With PBE, we obtain for tetragonal ordered Ba<sub>0.5</sub>Ca<sub>0.5</sub>F<sub>2</sub> (space group P4/mmm) a calculated band gap of 6.25 eV.
Calculations on monoclinic Ta<sub>3</sub>VO<sub>10</sub> (space group Pm) (under biaxial strain of +1.5% in the (100) plane, other dimensions fixed) with r2SCANh yield a calculated smallest direct gap of 2.631 eV.
Calculations on monoclinic HfTa<sub>5</sub>C<sub>6</sub> (space group C2/m) ([010], [001] shear strain component = +0.75%) with PBE yield a mean distance to the nearest neighbour of 2.236 Å, a shortest distance from Hf to its first shell of neighbours of 2.278 Å and a longest distance from Hf to its first shell of neighbours of 2.288 Å.
Calculations on cubic perovskite LaFeO<sub>3</sub> with PBE yield a lattice constant a of 3.880 Å, a density of 6.900 g/cm³, a mean distance to the nearest neighbour of 2.101 Å, a shortest distance from O to its first shell of neighbours of 1.940 Å and a longest distance from O to its first shell of neighbours of 1.940 Å. Experimentally, LaFeO3 (orthorhombic perovskite, Pbnm, Pnma) has a density of 6.705 g/cm³ (powder, XRD Rietveld refinement).
Calculations on hexagonal ZrN (space group P6<sub>3</sub>/mmc) with vdW-DF-cx yield a volume of 12.4 Å³/atom. Measurements on ZrN (Fm-3m) find a volume of 11.99 Å³/atom (diffraction).
Calculations on Ta5NbC6 (space group P-6) (at 1.5 GPa) with PBE yield a density of states within about 0.4 eV of the Fermi level of 0.507 states/eV per atom.
With r2SCAN, we obtain for monoclinic ordered Hf<sub>0.5</sub>Ti<sub>0.5</sub>Br<sub>4</sub> (space group P2) a calculated band gap of 1.99 eV.
With TPSS, we obtain for orthorhombic ordered SrTi<sub>0.5</sub>Hf<sub>0.5</sub>O<sub>3</sub> (space group Amm2) (remark: doubtful: it includes the strain energy of another functional's geometry) an energy of formation of -3.31 eV/atom.
With r2SCAN, we obtain for tetragonal ordered Ba<sub>0.5</sub>Ca<sub>0.5</sub>NbO<sub>3</sub> (space group P4/mmm) (external pressure of 10 GPa) a volume of 12.6 Å³/atom.
Calculations on monoclinic ordered Cd<sub>0.75</sub>Zn<sub>0.25</sub>Te (space group Pm) with Stillinger-Weber (force field) yield a bulk modulus of 45 GPa.
Calculations on tetragonal Si<sub>2</sub>CGe (space group P-4m2) (under uniaxial strain of -1% in the [100] direction) with GFN1-xTB (tight binding) yield a density of states within about 0.2 eV of the Fermi level of 0.111 states/eV per atom, an energy relative to the unstrained cell of 0.903 meV/atom and a uniaxial stress, positive in tension of -1.692 GPa.
Calculations on cubic ordered GaP<sub>0.5</sub>As<sub>0.5</sub> (space group F-43m) with PBEsol yield a volume of 21.3 Å³/atom.
With PBE, we obtain for LiGaO2 (space group Cmmm) an energy of formation of -1.99 eV/atom.
Calculations on cubic Ta<sub>2</sub>MoHg (space group Fm-3m) (external pressure of 8 GPa) with PBE (remark: doubtful) yield a density of states at the Fermi level of 0.239 states/eV per atom and a mean Fermi velocity of 2.399 10⁵ m/s.
Calculations on Pd with CHGNet 0.3.0 (machine-learned potential) yield a volume of 15.4 Å³/atom. In the lab, it shows a volume of 14.71 Å³/atom (diffraction).
Calculations on InGa3As4 (space group Cm) (+1.6% biaxial strain in the (100) plane) with PET-OMat-S+D3(BJ) (machine-learned potential) yield an energy relative to the unstrained cell of 5.216 meV/atom and a mean in-plane stress, positive in tension of 2.100 GPa.
With r2SCAN+rVV10, we obtain for tetragonal TaAlN (space group P4/nmm) a density of states within about 0.2 eV of the Fermi level of 0.358 states/eV per atom.
Calculations on Sn3GePb3 (space group Cm) with PBEsol yield a volume of 35.3 Å³/atom.
Calculations on trigonal HfTiNbN<sub>3</sub> (space group P-3m1) with PBEsol yield an energy of formation of -1.70 eV/atom.
Calculations on orthorhombic ordered Hf<sub>0.8</sub>Ti<sub>0.2</sub>C (space group Immm) with r2SCAN yield a longest distance from Hf to its first shell of neighbours of 2.318 Å.
Calculations on hexagonal WReSe<sub>4</sub> (space group P-6m2) with PBE+D3(BJ) yield a net moment of 0.06 μB/atom.
With PBEsol, we obtain for cubic perovskite PbMoO<sub>3</sub> (space group Pm-3m) a volume of 12.6 Å³/atom.
Calculations on monoclinic Pb<sub>2</sub>CGe (space group Cm) with PW91 (remark: doubtful: it includes the strain energy of another functional's geometry) yield an energy of formation of 0.86 eV/atom.
Calculations on hexagonal FeB<sub>3</sub>N<sub>4</sub> (space group P-6m2) (external pressure of 1.5 GPa) with LDA yield a density of states within about 0.2 eV of the Fermi level of 0.164 states/eV per atom.